Simulation summary

crystal & symmetry & case & functional & V/N [Å³/atom] & experiment \\
\hline
hexagonal Au2Al & P-62m & - & GGA-PBEsol & 16.3 & - \\
Sr2LaNi & P4mm & - & r2SCAN+rVV10 & 34.8 & - \\
GaAs & - & - & PET-OMAD-S (machine-learned potential) & 22.7 & volume = 22.59 Å³/atom (diffraction) \\
rhombohedral Pb2Sn2S3Se & R-3m & - & GGA-PBEsol & 25.3 & - \\
Ga2AlP2As & I-4m2 & at 1 GPa & r²SCAN & 20.9 & - \\
rhombohedral Nb2V3Al & R-3m & (11-20) in-plane biaxial strain of +2.4% & GGA-PBEsol & 15.2 & - \\
1T-HfS2 & P-3m1 & at 4 GPa & r2SCAN+rVV10 & 20.4 & - \\
tetragonal Zn3SSe2 & I-4m2 & - & Stillinger-Weber (force field) & 21.9 & - \\
V2Cu & P21/m & - & PET-MAD-S 1.6 (machine-learned potential) & 12.6 & - \\
trigonal Mg2STe & P3m1 & (0001) in-plane biaxial strain of +2.25% & PET-OMAD-S (machine-learned potential) & 28.1 & - \\
CaSrGaSi & Amm2 & - & optB86b-vdW & 26.8 & - \\
trigonal PdIn2SnBi & P3m1 & - & r²SCAN & 26.1 & - \\
tetragonal Al3P2As & I-4m2 & - & GGA-PBEsol & 21.3 & - \\
Ba2MgIn3 & Cm & -0.75% biaxial strain in the (001) plane & HISS & 32.6 & - \\
tetragonal MoNi4 & I4/m & - & r2SCAN+rVV10 & 11.2 & volume = 11.66 Å³/atom (diffraction) \\
tetragonal La2MgZnN & P4/mmm & 4.5 GPa & r²SCAN & 21.4 & - \\
cubic CaCu4In & F-43m & - & GGA-PBEsol & 15.1 & - \\
orthorhombic Sc9NiPd2 & Immm & - & GGA-PBEsol & 20.0 & - \\
orthorhombic CaAuLi & Imm2 & - & r²SCAN & 21.9 & - \\
tetragonal Mg6AuAg & I4/mmm & - & HSE & 20.1 & - \\
monoclinic Sc6BiSb2S3 & C2/m & - & r²SCAN & 21.5 & - \\
rhombohedral NiPbO3 & R-3 & - & GGA-PBEsol & 14.6 & - \\
rhombohedral Ga3AlP2As2 & R3m & - & r2SCAN+D3(BJ)-ATM & 21.3 & - \\
zinc-blende SiGe & F-43m & - & r²SCAN & 21.3 & - \\